Calculations on AcLu<sub>3</sub>O<sub>4</sub>Se<sub>2</sub> (Cm) with r2SCAN meta-GGA yield a mean electron mass of 0.49 m_e.

Calculations on TaRu<sub>3</sub>RhAl<sub>3</sub> (Amm2) with rSCAN (remark: doubtful: it includes the strain energy of another functional's geometry) yield an energy of formation of -0.84 eV/atom.

Calculations on CuAlSn2O6 (R3) (at 16 GPa) with r2SCAN meta-GGA yield a lowest optical phonon at the zone centre (negative if imaginary) of 109.7 cm⁻¹.

With HSE06+D3, we obtain for GaBr<sub>2</sub>I (C2/m) (under 4 GPa) a lattice constant a of 11.85 Å, a lattice constant b of 7.005 Å, a lattice constant c of 7.050 Å, a density of 4.877 g/cm³, a mean distance to the nearest neighbour of 2.348 Å and a shortest distance from Br to its first shell of neighbours of 2.255 Å.

With DFT (PBEsol), we obtain for LaZn<sub>2</sub>HgSi (I4mm) (remark: without LO-TO splitting) a top optical phonon of 298 cm-1.

With AM05, we obtain for Mo<sub>3</sub>Ru (P4/mmm) a calculated band gap of 0.00 eV. Experimentally, Mo3Ru (A15, Pm-3n) has a band gap of 0 eV (a metal, no gap).

Calculations on CsRbCdZnF6 (F-43m) with MS2 yield a volume of 16.0 Å³/atom.

With rSCAN, we obtain for Mn<sub>2</sub>CoGe (F-43m) (biaxially strained by -2% in the (001) plane) (remark: doubtful: the run may have ended in a false, metastable or unconverged electronic or spin state) a density of states within about 0.2 eV of the Fermi level of 0.495 states/eV per atom, a mean Fermi velocity of 4.064 10⁵ m/s, a spin polarisation near the Fermi level of -24.06 % and a largest spin moment on one atom of 3.749 μB.

With r2SCAN meta-GGA, we obtain for CaB2C2 (I4/mcm) a volume of 10.6 Å³/atom.

With r2SCAN meta-GGA, we obtain for In<sub>3</sub>AlN<sub>3</sub>As (Cm) a calculated smallest direct gap of 0.320 eV.

Calculations on Rb<sub>3</sub>AgTe (P6<sub>3</sub>/m) with rev-vdW-DF2 (remark: doubtful: it includes the strain energy of another functional's geometry) yield an energy of formation of -0.57 eV/atom.

With DFT (PBEsol), we obtain for YNbGa (P4/nmm) a resistivity times mean free path, ρλ (along c) of 39.03 10⁻¹⁶ Ω m².

Calculations on Sc<sub>5</sub>TiW<sub>2</sub>Zn<sub>4</sub> (I4mm) with HSE12s yield a density of states within about 0.4 eV of the Fermi level of 0.832 states/eV per atom.

With HSE06 hybrid DFT, we obtain for Y<sub>3</sub>Si<sub>2</sub> (P4/mbm) a lowest optical phonon at the zone centre (negative if imaginary) of 87.70 cm⁻¹.

Calculations on HfSnTe4 (P3m1) with DFT-LDA yield an energy of formation of -0.43 eV/atom.

With HSE06 hybrid DFT, we obtain for CsRbLi<sub>2</sub>Br<sub>3</sub>Cl (Amm2) a calculated band gap of 5.65 eV.

Calculations on PdTeO<sub>3</sub> (P2<sub>1</sub>/m) (biaxially strained by -1% in the (001) plane) with r2SCAN+rVV10 yield a volume of 14.9 Å³/atom.

With r2SCAN meta-GGA, we obtain for ScBiS<sub>3</sub> (R3c) (ε = +1.6% along [1-100], all other strain components zero) (remark: without LO-TO splitting) a top optical phonon of 335 cm-1.

Calculations on Sr<sub>2</sub>PtAl (Amm2) with PET-MAD-S 1.6 (machine-learned potential) yield a shear modulus (Hill average) of 11.77 GPa, a Young's modulus (Hill average) of 32.12 GPa, a Poisson's ratio (Hill average) of 0.364, a longitudinal speed of sound in a polycrystal of 3.136 km/s, a transverse speed of sound in a polycrystal of 1.450 km/s and an elastic Debye temperature of 157.4 K.

With HSE06 hybrid DFT, we obtain for Ca<sub>3</sub>PBr<sub>3</sub> (Pm-3m) (ε = -1.5% along [001], all other strain components zero) a calculated smallest direct gap of 2.455 eV.

With rev-vdW-DF2, we obtain for Si<sub>2</sub>I (R-3m) a lowest optical phonon at the zone centre (negative if imaginary) of 24.63 cm⁻¹, a mean lattice thermal conductivity at 300 K of 13.34 W/(m K), a lattice thermal conductivity across the c axis at 300 K of 19.42 W/(m K) and a mean lattice thermal conductivity at 300 K with a single isotope of each element of 13.68 W/(m K).

Calculations on Rb<sub>2</sub>YGaBr<sub>6</sub> (R-3) with HSE06 hybrid DFT (remark: without LO-TO splitting) yield a top optical phonon of 179 cm-1.

Calculations on CaY<sub>3</sub> (Pmm2) with r2SCAN meta-GGA (remark: doubtful) yield a phonon-limited resistivity at 300 K of 122.7 μΩ cm.

Calculations on SrO (P4<sub>2</sub>/mnm) (same cell size and shape as BaO) with HSE06 hybrid DFT yield a calculated band gap of 3.27 eV. Experiment gives unstrained SrO (Fm-3m) a band gap of 5.7 eV.

Calculations on NiAs-type IrSn (biaxially strained by +0.5% in the (11-20) plane) with MACE-MPA-0 (machine-learned potential) (remark: without LO-TO splitting) yield a top optical phonon of 158 cm-1.

Calculations on SrNbSbO<sub>6</sub> (Cm) with MACE-MPA-0+D3(BJ) (machine-learned potential) (remark: without LO-TO splitting) yield a top optical phonon of 819 cm-1.

Calculations on BePbSb2 (I-42d) with HSE06 hybrid DFT yield a density of states within about 0.4 eV of the Fermi level of 0.074 states/eV per atom.

Calculations on Sr<sub>6</sub>ZrO<sub>8</sub> (Fm-3m) (under 2 GPa) with r2SCAN meta-GGA (remark: without LO-TO splitting) yield a top optical phonon of 577 cm-1.

With DFT (PBEsol), we obtain for W4Nb3 (I4/mmm) (remark: without LO-TO splitting) a top optical phonon of 264 cm-1.

With r2SCAN+D3(BJ), we obtain for B-V<sub>2</sub>O<sub>5</sub> (+4.5% shear deformation between [001] and [010]) a mean electronic relative permittivity of 7.830 and a long-wavelength refractive index (mean over directions) of 2.798. Experimentally, unstrained V2O5 (Pmmn) has an electronic permittivity of 4 and a refractive index of 2.42.

With DFT (PBEsol), we obtain for HfPd2Cu (I4/mmm) a volume of 15.0 Å³/atom.

With rVV10, we obtain for ZrSn2Se6 (P-3m1) a volume of 26.8 Å³/atom.